Compound  Space group  System  measured  Functional  Remark  Result
manganese iodide (MnI2)  C2/m  -  MnI2 (trigonal, P-3m1): ordered moment 4.6 μB (for Mn, 1.3 K)  r2SCAN+rVV10  -  Hill shear modulus 11.00 GPa; VRH Young's modulus 27.82 GPa; maximum site-projected spin moment 4.539 μB; Hill-averaged Poisson ratio 0.265
layered hexagonal aluminum nitride  P6_3/mmc  -  AlN (F-43m): highest zone-centre phonon 646 cm⁻¹ (film, infrared spectroscopic ellipsometry)  r2SCAN meta-GGA  without LO-TO splitting  ω_max(Γ) 704 1/cm
1T-chromium diselenide  -  -  -  HSE06 hybrid DFT  -  maximum site-projected spin moment 2.937 μB
AlCl3  -  sheet, -1% biaxial strain in its plane  -  r2SCAN meta-GGA  -  electron affinity χ 1.88 eV
ZrHf2S2Se4  -  sheet, +1.5% in-plane uniaxial strain perpendicular to the shortest lattice vector  -  GGA-PBEsol  -  harmonic mean of the directional hole effective masses 0.187 m0; energy difference ΔE with respect to the unstrained lattice 1.862 meV atom⁻¹; in-plane uniaxial stress (+ tensile, − compressive) 1.011 N/m
AlZn2Ni3  P4/mmm  -2.4% axial strain in the [110] direction  -  GGA-PBE  -  avg. transverse strain ε_T 1.100 %
hcp Ni  P63/mmc  -  Ni (Fm-3m): bulk modulus 190 GPa (adiabatic)  MEAM (force field)  -  bulk elastic modulus 187 GPa
Al5B2P7  Imm2  -1.5% biaxial strain in the (001) plane  -  GFN1-xTB (tight binding)  -  volume 18.3 A^3/atom
Hf4CaO8  R-3m  -  -  CHGNet 0.3.0 (machine-learned potential)  doubtful: it relaxed to a cell whose proportions differ from the given one's by over 8%  volume 14.6 A^3/atom
PbGe3  P-4m2  -  -  GGA-PBEsol  -  volume 27.0 A^3/atom
LaSb2As3  P-6m2  +1.5% isotropic strain within the (10-10) plane  -  r2SCAN+D3(BJ)  doubtful  density of electronic states g(E) within roughly 0.2 eV on either side of the Fermi level 0.286 states/eV per atom
Li5Sb  R32  +0.8% isotropic strain within the (0001) plane  -  GGA-PBE  -  density of electronic states g(E) within roughly 0.2 eV on either side of the Fermi level 0.404 states/eV per atom; energy difference ΔE with respect to the unstrained lattice 0.355 meV atom⁻¹; average of the two in-plane principal stresses (tension taken as positive) 0.446 GPa